formula, space group, case, functional, remark, result, expt.
C49 hafnium disilicide, Cmcm, (010)-oriented surface, DFT-PBEsol, -, surface energy σ 1.90 J/m2, -
BiCuPdS3, P212121, -, QSGW, -, minimum direct band gap (QSGW) 1.30 eV, -
Sc2O3, R-3c, interstitial Mg, "r2SCAN, against HSE06's band edges", -, "deepest defect transition level, from the nearer of the VBM and CBM 1.10 eV", -
Zn5Se4S, R3m, -, hybrid DFT (HSE06), -, calculated E_g (direct) 2.45 eV; calculated SOC-corrected band gap 2.32 eV, "ZnS0.2Se0.8 (P63mc): band gap = 2.84 eV (nanostructure, UV-vis absorption edge)"
BaAg₂SnS₄, I222, "neutral vacancy on the S sublattice (V_S), S-rich", DFT (r2SCAN), -, E_f 1.67 eV, -
ZnHfB4C16N16, P-3m1, -, r2SCAN+rVV10, the magnetic order is undecided, largest local moment 0.30 μ_B; saturation magnetic polarisation J_s 0.04 T; magnitude of the spin polarisation of the Fermi-level density of states 74 %, -
HfGe₂O₆, P4₂/mnm, (101)-oriented surface, the study of adsorption in HSE06 (starting from r2SCAN's structures), -, H₂O adsorption energy (HSE06) -0.60 eV, -
Sc₂S, P4/nmm, -, r2SCAN+rVV10, the magnetic order is undecided, net magnetic moment μ 0.00 μB per atom, -
palladium(II) selenide, P4₂/m, -, DFT (r2SCAN), -, energy of hydrogen adsorption with the regularized-restored SCAN (r²SCAN) functional -0.20 eV, -
Sr2Ca2P2O, I4/mmm, -, r2SCAN+rVV10, -, ρ_calc 3.40 g/cc; energy above the lowest-energy combination of other phases -85 meV per atom; cohesive energy per atom 4.57 eV per atom, -
MgTa₂N₃, Immm, (103)-oriented surface, DFT (r2SCAN), -, energy of hydrogen adsorption with the regularized-restored SCAN (r²SCAN) functional -0.67 eV, -
Ti8Ni8H, P4/mmm, no spin, DFT (r2SCAN), -, ρ_calc 6.57 g/cc; cohesive energy per atom 4.87 eV per atom; DOS(E_F) 1.10 per eV per atom, -
BaCdS₂, Pnma, -, HSEsol, -, net magnetic moment μ 0.00 μB per atom, -
CuPS, Pnma, (011)-oriented surface, DFT (r2SCAN), -, surface energy σ 0.47 J/m2, -
Nd₂NiCoO₆, P2₁/c, -, "r2SCAN, with HSE06's ε∞", -, maximum zone-center phonon frequency with LO-TO splitting 645 cm⁻¹, -
V₅Ga₂C₃, R3̄m, "neutral vacancy on the Ga sublattice (v_Ga), Ga-rich", DFT (LDA), -, E_f 2.47 eV, -
MgZr₁₆As₁₅, Im3̄m, -, DFT (r2SCAN), -, shear modulus of elasticity 61 GPa; modulus of elasticity 156 GPa, -
TmAu₄, I4/m, -, DFT (r2SCAN), -, ρ_calc 17.06 g/cc; energy above the lowest-energy combination of other phases -25 meV per atom; DOS(E_F) 0.28 per eV per atom, -
Zr₂Ti₂GaC₃, P6₃/mmc, -, DFT (r2SCAN), -, net magnetic moment μ 0.00 μB per atom, -
BiAu₃(NO₂)₄(NO₃)₁₆, P1̄, (011̄)-oriented surface, r2SCAN+rVV10, may be polar, surface energy σ 0.36 J/m2, -
Zr₈Ge₇MoO₃₂, I4̄, -, DFT-PBEsol, -, cell volume per atom 10.5 Å³ per atom, -
Zr₄O₅N₂, I4cm, -, DFT (r2SCAN), -, ρ_calc 5.97 g/cc; energy above the lowest-energy combination of other phases 1 meV per atom; cohesive energy per atom 7.36 eV per atom, -
BiGaO₄, Cmmm, -, DFT (r2SCAN), -, formation energy of the most stable exchange antisite pair 0.69 eV, -
Pr₃Pd₆Sb₅, Pmmn, -, DFT (r2SCAN), -, formation energy per atom -0.96 eV per atom, -